Computed values

Calculations on Mn2P (P4/nmm) with HSE06 (remark: not the ground state; doubtful) yield a lowest optical phonon frequency at Γ (imaginary shown as negative) of 110.2 cm^-1.
Calculations on CdPbSeTe (P3m1) (at 4.5 GPa) with PET-OMat-S+D3(BJ) (machine-learned potential) yield a lowest optical phonon frequency at Γ (imaginary shown as negative) of 14.86 cm^-1.
Calculations on LiGaSSe (I2₁2₁2₁) (-1% biaxial strain in the (010) plane) with HSE06 yield a lowest optical phonon frequency at Γ (imaginary shown as negative) of 91.48 cm^-1.
Calculations on HgSbS₃ (Cmc2₁) (on the lattice of InSbS3) with r2SCAN+D3(BJ) (remark: doubtful: differences from other cells or methods may come from unequal k-meshes, smearings or other settings) yield a lowest optical phonon frequency at Γ (imaginary shown as negative) of -76.87 cm^-1.
Experimentally, unstrained YAlO3 (Pnma) has a refractive index of 1.96. Experimentally, unstrained YAlO3 (orthorhombic distorted perovskite (Pbnm), Pnma) has an electronic permittivity of 3.7 (single crystal, along c, 300 K, spectroscopic ellipsometry). Calculations on YAlO3 (Imma) (-2% uniaxial strain along [100]) with r2SCAN yield a lowest optical phonon frequency at Γ (imaginary shown as negative) of 93.80 cm^-1, a one-third of the trace of the high-frequency dielectric tensor of 3.937 and a mean long-wavelength refractive index of 1.984.
With r2SCAN, we obtain for CuCdGaS₃ (Cm) (+3% biaxial strain in the (001) plane) a lowest optical phonon frequency at Γ (imaginary shown as negative) of 60.83 cm^-1.
Calculations on Li₇TaO₆ (R3) (-1.5% biaxial strain in the (11-20) plane) with PBEsol yield a lowest optical phonon frequency at Γ (imaginary shown as negative) of 176.6 cm^-1, a one-third of the trace of the high-frequency dielectric tensor of 3.486 and a mean long-wavelength refractive index of 1.867.
Calculations on LaPt₃Ga₄ (P4/mmm) with HSE06 yield a lowest optical phonon frequency at Γ (imaginary shown as negative) of 52.06 cm^-1.
Calculations on Li₃Tl (Fm3̄m) (+1% biaxial strain in the (111) plane) with rev-vdW-DF2 yield a lowest optical phonon frequency at Γ (imaginary shown as negative) of 175.8 cm^-1.
Calculations on NbPtZn (P6̄m2) with GAM yield a lowest optical phonon frequency at Γ (imaginary shown as negative) of 64.11 cm^-1.
With PBEsol+D3(BJ), we obtain for AsTe2 (C2/m) (+4.5% shear strain between [001] and [010]) a lowest optical phonon frequency at Γ (imaginary shown as negative) of 39.44 cm^-1.
With PET-OMat-S (machine-learned potential), we obtain for InGa₂Al₂P₅ (Cm) a lowest optical phonon frequency at Γ (imaginary shown as negative) of 66.92 cm^-1.